Compound	Symmetry	System	experiment	Functional	Remark	Result
MgAg₂O₂	No. 92	-	-	r²SCAN+rVV10	-	heat of formation -1.25 eV/atom
NbInBiTe₅	No. 1	-	-	r²SCAN+rVV10	-	magnetic moment per atom 0.00 Bohr magnetons per atom
Ta₂Zr₃Nd	No. 63	-	-	PET-OMat, harmonic, on a structure that the potential relaxed and DFT didn't	-	lowest Γ-point optical phonon frequency from a machine-learned potential (negative if imaginary) 5 cm-1; highest zone-centre mode wavenumber from an ML force field neglecting LO/TO splitting 182 cm-1; lowest phonon frequency at cell-doubling wavevectors from a machine-learning potential (negative if imaginary) -22 cm-1; largest imaginary phonon frequency from a machine-learning potential (given as negative, 0 if none) -22 cm-1; highest phonon wavenumber calculated with a machine-learning force field 197 cm-1
Nb₂SrO₅	No. 10	-	-	r²SCAN+rVV10	-	heat of formation -3.06 eV/atom
Ni3Cr2O6	C2/m	-	-	r²SCAN+U	-	calculated minimum direct band gap 3.17 eV
Ir₅CaSi₃	No. 176	-	-	PET-MAD, harmonic, on a structure that the potential relaxed and DFT didn't	-	lowest Γ-point optical phonon frequency from a machine-learned potential (negative if imaginary) 49 cm-1; highest zone-centre mode wavenumber from an ML force field neglecting LO/TO splitting 437 cm-1; lowest phonon frequency at cell-doubling wavevectors from a machine-learning potential (negative if imaginary) 28 cm-1; largest imaginary phonon frequency from a machine-learning potential (given as negative, 0 if none) 0 cm-1; highest phonon wavenumber calculated with a machine-learning force field 437 cm-1; MLIP-predicted mean phonon wavenumber 207 cm-1
SrSc2SiO6	P212121	-	-	DFT-r2SCAN	-	V/N 12.8 Å3/atom
SrMnO2(SO4)	P-1	-	-	r²SCAN+U	-	heat of formation -2.22 eV/atom
Sc₃BSe₆	No. 1	-	-	r²SCAN+rVV10	-	heat of formation -1.50 eV/atom
Mo₃O₈	No. 14	-	-	r²SCAN+U	-	V/N 15.9 Å3/atom
Fe₅O₇	No. 8	-	-	PBEsol+DMFT at 600 K, paramagnetic	-	largest instantaneous local magnetic moment along one axis from DMFT 4.79 Bohr magnetons; largest long-lived local moment along one axis in paramagnetic DMFT 4.76 Bohr magnetons
CoBiGeO₅	No. 55	-	-	r²SCAN+U+rVV10	-	V/N 12.6 Å3/atom
chalcopyrite-type ZnSiP₂(101) surface	-	-	-	DFT-r2SCAN	-	specific surface energy 1.08 J m-2
ScFeAsTe	P3m1	-	-	DFT-r2SCAN	-	heat of formation -0.75 eV/atom
Ti2RhCu2Ge2Si2	P4/nmm	-	-	DFT-r2SCAN	-	V/N 14.2 Å3/atom
Cu₃V₅Nb₂	No. 51	-	-	DFT-r2SCAN	-	magnetic moment per atom 0.00 Bohr magnetons per atom
Mg₂MnAl₂V₃O₁₉P₄HF	No. 1	-	-	r²SCAN+U	-	compression modulus 60 GPa
B₂O₃	No. 145	-	B2O3 (P3121): volume = 9.05 Å³/atom (diffraction)	r²SCANh	-	V/N 7.2 Å3/atom
AlMn₃La₂Sr₂Si₄B₁₂	No. 5	-	-	DFT-r2SCAN	-	V/N 13.8 Å3/atom
HfInScS₅	No. 141	-	-	r²SCAN+rVV10	-	heat of formation -1.58 eV/atom
PtHfIrO6	P21/c	-	-	DFT-r2SCAN	-	largest local moment 0.07 Bohr magnetons; μ_0M_s 0.02 T; magnitude of the spin polarization at the Fermi level 11 %
AuGa2	Fm-3m	(111) surface	-	DFT-r2SCAN	-	specific surface energy 0.75 J m-2
CaSiO3	C2/c	(010) surface	-	DFT-r2SCAN	perhaps lowered by a distortion	specific surface energy 0.88 J m-2
BaVSe4	P4/nbm	-	-	DFT-r2SCAN	-	D_calc 4.22 g/cc; energy relative to competing phases 138 meV/atom; cohesive energy (E_coh) 3.91 eV/atom; DOS at EF 0.54 per eV per atom
SiO₂	No. 61	-	SiO2 (amorphous, silica glass): bulk modulus = 37 GPa	DFT-r2SCAN	-	compression modulus 291 GPa
MoW₅	No. 65	-	-	DFT-r2SCAN	-	compression modulus 312 GPa
CoYB₂O₆	No. 2	-	-	r²SCAN+U	-	magnetic moment per atom 0.00 Bohr magnetons per atom
scheelite-type LuVO4	I41/a	-	LuVO4 (zircon type, I41/amd): density = 6.23 g/cm³	DFT-r2SCAN	-	D_calc 7.09 g/cc; energy relative to competing phases 21 meV/atom; cohesive energy (E_coh) 6.62 eV/atom
TiCsTe₂(101̄4) surface	No. 166	-	-	DFT-r2SCAN	-	specific surface energy 0.14 J m-2
In₃CaGe₄	No. 156	-	-	DFT-r2SCAN	-	V/N 25.0 Å3/atom
Mo₂MgCuN₃	No. 7	-	-	DFT-r2SCAN	-	calculated band gap 0.00 eV
ScS2	Pnma	-	-	r²SCAN+rVV10	-	D_calc 2.80 g/cc; energy relative to competing phases 163 meV/atom; cohesive energy (E_coh) 5.14 eV/atom